Calculated properties

| crystal | symmetry | system | experiment | theory | remark | result |
|---|---|---|---|---|---|---|
| Al4As3Sb | P3m1 | neutral As-on-Sb antisite (site 2 of 2), 64-atom cell | - | r2SCAN meta-GGA | - | calculated widest gap near the Fermi level 0.968 eV; calculated gap between filled and empty levels 0.968 eV |
| 3R beta-CuCNS | R3m, rhombohedral | - | band gap 3.6 eV (beta, hexagonal (rhombohedral), powder, UV-visible absorption) | HSE06 hybrid DFT | - | calculated widest gap near the Fermi level 3.546 eV; calculated gap between filled and empty levels 3.546 eV |
| Ga3Al4P2As5 | I-4m2, tetragonal | neutral V_{Ga} (next to 2 As and 2 P), 28-atom cell | - | HLE17 | - | calculated widest gap near the Fermi level 1.441 eV; calculated gap between filled and empty levels 0.000 eV |
| BaHfN2 | P4/nmm, tetragonal | - | band gap 2.17 eV (polycrystal, optical absorption edge) | HSE06 hybrid DFT | - | calculated widest gap near the Fermi level 2.285 eV; calculated gap between filled and empty levels 2.285 eV |
| Mg4SSe3 | Pmn21 | - | - | DFT-LDA | - | calculated widest gap near the Fermi level 2.565 eV; calculated gap between filled and empty levels 2.565 eV |
| pyrite PtN2 | - | Mn_{Pt}, 6.25% Mn | - | MGGAC | - | calculated widest gap near the Fermi level 1.099 eV; calculated gap between filled and empty levels 1.099 eV |
| K2Cu3Ge5O14 | P-1, triclinic | - | - | TM | - | calculated widest gap near the Fermi level 0.819 eV; calculated gap between filled and empty levels 0.819 eV |
| pyrite-type GeN2 | - | Li_{Ge}, 1 in 8 | - | r2SCAN meta-GGA | - | calculated widest gap near the Fermi level 2.295 eV; calculated gap between filled and empty levels 0.000 eV |
| Al2O3 | Pm | neutral O vacancy (site 3 of 9), 30-atom cell | undoped Al2O3 (α, R-3c): band gap 8.8 eV (direct) | LAK | - | calculated widest gap near the Fermi level 3.545 eV; calculated gap between filled and empty levels 3.545 eV |
| spinel ZnGa2O4 | Fd-3m | Re substituting for Ga, 25% Re | - | DD-r2SCANH | - | calculated widest gap near the Fermi level 2.241 eV; calculated gap between filled and empty levels 1.380 eV; net spin moment of the cell 2 μB; largest spin moment on one atom 1.903 μB |
| Ca2SnO4 | Pbam, orthorhombic | Ba_{Ca}, 1 in 8 | undoped Ca2SnO4 (Pbam): band gap 5.05 eV | r2SCAN+rVV10+SOC | - | calculated widest gap near the Fermi level 3.123 eV; calculated gap between filled and empty levels 3.123 eV |
| FrNaH2 | P4/nmm, tetragonal | neutral H_{i}, 32-atom cell | - | AM05 | doubtful: the cell's symmetry or starting geometry may have kept it from a lower structure | calculated widest gap near the Fermi level 2.008 eV; calculated gap between filled and empty levels 0.310 eV |
| BaSrSn2Se4 | P2/m | Ge substituting for Sn (site 1 of 2), 1 in 8 | - | HSE06 hybrid DFT | - | calculated widest gap near the Fermi level 1.656 eV; calculated gap between filled and empty levels 1.656 eV |
| Lu2C3N6 | R32, rhombohedral | S_{N}, 1 in 24 | - | DFT (PBEsol) | doubtful | calculated widest gap near the Fermi level 1.697 eV |
| Y2Sc3InN6 | P2/m, monoclinic | As_{N} (next to 4 Sc and 2 Y), 1 in 12 | - | HISS | - | calculated widest gap near the Fermi level 1.374 eV; calculated gap between filled and empty levels 1.374 eV |
| fergusonite LaNbO4 | C2/c, monoclinic | Pb_{Nb}, 1 in 4 | undoped LaNbO4 (monoclinic fergusonite, C2/c): band gap 4.35 eV (powder, UV-vis diffuse reflectance) | DD-PBE0 | - | calculated widest gap near the Fermi level 3.393 eV; calculated gap between filled and empty levels 0.680 eV; net spin moment of the cell 1 μB; largest spin moment on one atom 0.293 μB |
| fergusonite YNbO4 | - | - | band gap 4.55 eV (monoclinic fergusonite, powder, UV-vis diffuse reflectance) | DD-PBE0 | - | calculated widest gap near the Fermi level 5.809 eV; calculated gap between filled and empty levels 5.809 eV |
| Pb7Se3Te4 | Cm, monoclinic | Bi_{Pb} (site 2 of 7), 1 in 21 | - | HSE06 hybrid DFT | doubtful: the cells may differ in a second way, such as a distortion that only some of them made, so their differences needn't come from the stated change | calculated widest gap near the Fermi level 0.654 eV |
| Ag2In2STe3 | C2, monoclinic | Bi_{S}, 1 in 4 | - | HSE06 hybrid DFT | - | calculated widest gap near the Fermi level 0.367 eV; calculated gap between filled and empty levels 0.000 eV |
| rhombohedral As2Te3 | - | Li_{As}, 1 in 14 | undoped As2Te3 (amorphous): optical gap 0.83 eV (298 K, Tauc gap) | HSE06 hybrid DFT | - | calculated widest gap near the Fermi level 0.724 eV; calculated gap between filled and empty levels 0.000 eV |
| HfZr3O8 | I-42m | - | - | HSE06 hybrid DFT | - | calculated widest gap near the Fermi level 5.823 eV; calculated gap between filled and empty levels 5.823 eV |
| RaMoF6 | R-3m, rhombohedral | Cl_{F}, 1 in 18 | - | HSE06 hybrid DFT | doubtful: the cells may differ in a second way, such as a distortion that only some of them made, so their differences needn't come from the stated change | calculated widest gap near the Fermi level 2.106 eV; calculated gap between filled and empty levels 2.106 eV |
| MnGa2O4 | I-4, tetragonal | Fe_{Mn}, 1 in 5 | - | DFT (PBEsol) | doubtful | calculated widest gap near the Fermi level 0.313 eV |
| tetradymite-type Sb2SeTe2 | R-3m, rhombohedral | Al_{Sb}, 25% Al | undoped Sb2SeTe2 (R-3m): band gap 0.34 eV (296 K, optical transmission) | HSE06 hybrid DFT | - | calculated widest gap near the Fermi level 0.803 eV; calculated gap between filled and empty levels 0.803 eV |